Task: estimate the r2SCAN+rVV10 result for Cs3Ru2Cl9 (P63/mmc).
Answer: calculated band-gap energy 0.7 eV

Q: What does derived from G0W0 with the Bethe-Salpeter equation (from r2SCAN) give for LaH2Br (R-3m)?
A: The calculated absolute difference between the optical band gap and 4.4 eV is 0.69 eV.

Task: estimate the HSE result for LaMoSbO6 (P-42_1m).
Answer: calculated band-gap energy 4.0 eV

Task: estimate the GGA-PBE result for AgPdF6 (P-1).
Answer: volume 15 Å^3/atom
In experiments on AgPdF6 (P-1), the volume is 13.19 Å³/atom (diffraction).

Task: estimate the r2SCAN+rVV10 result for Tl2MnGeTe4 (I-42m).
Answer: calculated band-gap energy 0.5 eV

Q: What does GGA-PBE give for Mo5Si3C Nowotny phase?
A: The magnetic moment is 0.0 μB/atom.

Q: What does r²SCAN give for SrBiCo2O6 (C2)?
A: The crystal density is 5.94 g/cm^3, the formation energy with respect to competing phases is 166 meV/atom and the cohesive energy Ec is 4.60 eV per atom.

Q: What does r²SCAN give for NaMn2CuAs2 (P4/nmm)?
A: The magnetic moment is 0.0 μB/atom.

Task: estimate the r²SCAN result for K2NaVO4 (I-4).
Answer: volume 17 Å^3/atom

Task: estimate the HSE result for BaYb4O5 (C2/m).
Answer: calculated Eg (direct) 0.55 eV

Q: What does r²SCAN give for EuRhCu4 (P-6m2)?
A: The volume is 15 Å^3/atom.

Task: estimate the derived from diffusion Monte Carlo on cohesion (with LDA's fixed nodes, against r2SCAN+rVV10) result for ZrI2 (R3m).
Answer: decrease in cohesive energy E_coh with diffusion Monte Carlo (DMC) 0.01 eV per atom

Task: estimate the HSE result for Rb2O3(ClO4) (Amm2).
Answer: volume 19 Å^3/atom

Task: estimate the r2SCAN+rVV10 result for LiSnSe2 (P-3m1).
Answer: formation energy per atom -0.8 eV per atom

Q: What does r²SCAN give for LaB6 (Pm-3m)?
A: The formation energy per atom is -0.6 eV per atom.
In experiments on LaB6 (Pm-3m), the formation enthalpy is -400.4 kJ/mol (298 K, solution calorimetry in Pt).

Q: What does GGA-PBE give for K4CaU3O12 (Im-3m)?
A: The volume is 16 Å^3/atom.
In experiments on K4CaU3O12 (Im-3m), the volume is 15.76 Å³/atom (diffraction).